DFT results

* ZrSeTe [No. 156]: PBE+D3(BJ) V/N 26.5 Å³/atom
* α-PbO: vdW-DF-C09 V/N 20.0 Å³/atom [observed: volume = 19.64 Å³/atom (diffraction)]
* Nb₃MoN₄ [No. 25], neutral vacant Mo site, vs. pure elements, 32 atoms/cell: DFT-PBE (remark: doubtful: it includes the strain energy of another functional's geometry) formation enthalpy 0.84 eV
* W [Im-3m], Fe substituting for W, 1 in 32: DFT-PBEsol mean density of states in a window of roughly ±0.4 eV centred on E_F 0.497 states/eV per atom, degree of spin polarisation around E_F 4.03 %, cell spin magnetic moment 2.548 Bohr magnetons, maximum site-projected spin moment 2.232 Bohr magnetons
* LiGd₃Ag₄ [No. 229]: DFT-PBEsol mass per unit volume 8.489 g/cc, average nearest-neighbor distance 3.069 angstrom, length of lattice vector a 7.088 angstrom, average nearest-neighbor distance around Gd (CN = 8) 3.069 angstrom, average nearest-neighbor distance around Li (CN = 8) 3.069 angstrom
* double perovskite Ba₂LiReO₆: DFT-PBE V/N 13.7 Å³/atom
* SnGe7 [Pmm2], neutral Ge-on-Sn antisite, 32-atom cell, Sn-rich: PET-MAD-S 1.6 (machine-learned potential) formation enthalpy -0.15 eV
* InGa4P5 [Cm], (010) surface, 3.9 Å film: optB88-vdW ionization potential 5.80 eV
* K2PtC2 [P-3m1], (11-20) surface, 5.1 Å film: vdW-DF-C09 (remark: doubtful: it includes the strain energy of another functional's geometry) surface energy σ 0.43 J m-2
* marcasite-type RuTe₂: DFT-PBE (remark: doubtful: it includes the strain energy of another functional's geometry) heat of formation -0.23 eV/atom [observed: RuTe2 (pyrite type, Pa-3): formation enthalpy = -179 kJ/mol, or -0.618 eV/atom (298 K)]
* BaSrTi2O6 [P4mm], neutral Ti vacancy (6-fold site), 40-atom cell, from the pure elements: PET-OMat-S (machine-learned potential) formation enthalpy 14.00 eV
* EuGe2-type BaSi₂(112̄0) slab, 12.2 Å thick film: RPBE (remark: doubtful: it includes the strain energy of another functional's geometry) surface energy σ 0.29 J m-2